Calculated properties

Compound & Space group & System & Method & Remark & Result & experiment \\
\hline
Li2Mg2BiAs & P-4m2, no. 115 & substitutional In impurity at the Mg site (InMg), 1 in 8 & HSE06 & - & calculated largest Eg near the Fermi energy 0.269 eV; calculated energy of the lowest unoccupied state relative to the highest occupied state 0.000 eV & - \\
Nb2Mo2CN3 & P2/m, no. 10 & - & PBEsol & - & V/N 10.2 Å^3/atom & - \\
(1 1 0) B2 ScAu surface & - & 14.2 Å film & r²SCAN & - & near-Fermi-level density of states (DOS, window half-width ≈ 0.2 eV) 0.788 states/eV per atom & - \\
(1 0 0) SrMg2PtSi surface & I4mm, no. 107 & 8.8 Å film & SCAN+rVV10 & - & E_vac − EF 3.51 eV & - \\
ditantalum silicide & I4/mcm, no. 140 & substitutional Li impurity at the Ta site (LiTa), 1 in 16 & HSE06 & - & near-Fermi-level density of states (DOS, window half-width ≈ 0.4 eV) 0.412 states/eV per atom & - \\
Nb5Cu & P4/mmm, no. 123 & - & PET-OMat-S (machine-learned potential) & - & modulus of rigidity (Hill average) 30.48 GPa; E_VRH 86.25 GPa; C11 222.6 GPa; C12 152.6 GPa; C13 127.9 GPa; C33 258.4 GPa & - \\
(1 0 0) BaMnAs2O8 surface & C2/m, no. 12 & 8.1 Å film & HSE06 & not the ground state & calculated band gap 2.20 eV & - \\
MoCo2Ni & I-4m2 & - & HSE06 & doubtful: it includes the strain energy of another functional's geometry & heat of formation 0.10 eV per atom & - \\
ScFeAl2 & P4/mmm & (110) surface, 8.3 Å film & PET-OMat-S (machine-learned potential) & - & specific surface energy 1.46 J/m^2 & - \\
(10-10) La2Sc surface & R32, no. 155 & 3.6 Å film & HSE12s+SOC & doubtful: it includes the strain energy of another functional's geometry & specific surface energy 0.91 J/m^2 & - \\
(11-20) InGaTe surface & P3m1, no. 156 & 4.2 Å film & r²SCAN & - & mean nearest-neighbour distance 2.768 angstrom; extent of the slab's atomic coordinates along the surface normal 2.323 angstrom; min. internuclear distance 2.725 angstrom & - \\
WNbSi2P2 & P4mm & - & PBEsol & - & near-Fermi-level density of states (DOS, window half-width ≈ 0.4 eV) 0.320 states/eV per atom & - \\
α-copper gallium oxide & - & substitutional P impurity at the Cu site (PCu), 25% P & HSE06 & - & calculated largest Eg near the Fermi energy 1.237 eV; calculated energy of the lowest unoccupied state relative to the highest occupied state 0.000 eV & undoped CuGaO2 (R-3m): band gap = 2.55 eV (powder, optical absorption) \\
Ta2VO6 & C2/m & (010) surface, 7.4 Å film & r²SCAN+rVV10 & - & ionization potential (IP) 3.16 eV & - \\
KNaZnSe2 & C2/c & - & r²SCAN+D3(BJ) & - & V/N 27.0 Å^3/atom & - \\
Ca2PdAu & - & (010) film, about 9 Å thick (on the ordered crystal's own axes), with Zn for the outermost Au & HSE06 & - & near-Fermi-level density of states (DOS, window half-width ≈ 0.2 eV) 0.394 states/eV per atom & - \\
(1 1 0) NiAl5 surface & P4/mmm, no. 123 & 3.9 Å film & r²SCAN & - & E_vac − EF 4.56 eV & - \\
CuAuB2S4 & P1, no. 1 & - & LDA & - & orientationally averaged effective hole mass (harmonic average) 1.147 m0 & - \\
MgPt5Zn4 & P4/mmm, no. 123 & - & SevenNet-0 (machine-learned potential) & - & C44 50.56 GPa; Hill-averaged Poisson ratio 0.415; polycrystalline P-wave velocity 3.854 km s⁻¹; transverse elastic wave velocity in the polycrystal 1.472 km s⁻¹; θD from elastic constants 201.7 K & - \\
hafnium germanate & C2/c, no. 15 & substitutional P impurity at the O site (PO), 1 in 16 & PBEsol & - & substitution energy E_sub 7.30 eV & - \\
D019 titanium trialuminide & - & neutral He at an interstitial site (He_i), 48-atom cell & LDA & - & near-Fermi-level density of states (DOS, window half-width ≈ 0.4 eV) 0.560 states/eV per atom & - \\
(0 0 1) bismuth oxysulfide surface & Pnnm, no. 58 & 5.7 Å film & vdW-DF3-opt1 & doubtful: it includes the strain energy of another functional's geometry & specific surface energy 1.02 J/m^2 & - \\
fergusonite LuNbO4 & C2/c & (010) surface, 10.8 Å film & r²SCAN & - & electron affinity χ 3.64 eV & - \\
TiNbSb & I4mm & (100) surface, 8.8 Å film & r²SCAN & - & mean nearest-neighbour distance 2.795 angstrom; extent of the slab's atomic coordinates along the surface normal 7.191 angstrom; min. internuclear distance 2.718 angstrom & - \\
(0 0 1) CsKO surface & C2/m, no. 12 & 6.8 Å film & MACE-MPA-0 (machine-learned potential) & - & specific surface energy 0.18 J/m^2 & - \\
SrRh6SbAs3 & P-6m2, no. 187 & neutral Sb antisite on the Rh site (SbRh) (11-fold site), 33-atom cell & HISS & - & near-Fermi-level density of states (DOS, window half-width ≈ 0.4 eV) 0.365 states/eV per atom & - \\
Cu2CrS4 & - & substitutional Au impurity at the Cu site (AuCu) in a sheet, 1 in 8 & PET-OMat-S (machine-learned potential) & - & substitution energy E_sub 0.86 eV & - \\
(0 0 1) SrGa2Al surface & Pnma, no. 62 & 17.2 Å film & HSE06 & doubtful: it includes the strain energy of another functional's geometry & specific surface energy 0.85 J/m^2 & - \\
SrLu2O4 & Cmcm & In substituting for Sr, 1 in 4 & r²SCAN & - & substitution energy E_sub 4.79 eV & - \\
(1 1 0) Ti3VFe4 surface & P4/mmm, no. 123 & 10.2 Å film & MACE-MPA-0 (machine-learned potential) & - & specific surface energy 2.36 J/m^2 & - \\
GaAlSeS & P-3m1, no. 164 & 2D sheet, 4 layers & LDA & - & ionization potential (IP) 6.14 eV & - \\
(1 0 1) SrCa5Zn4 surface & P4/mmm, no. 123 & 10.8 Å film & HSE06 & doubtful & near-Fermi-level density of states (DOS, window half-width ≈ 0.2 eV) 0.694 states/eV per atom & - \\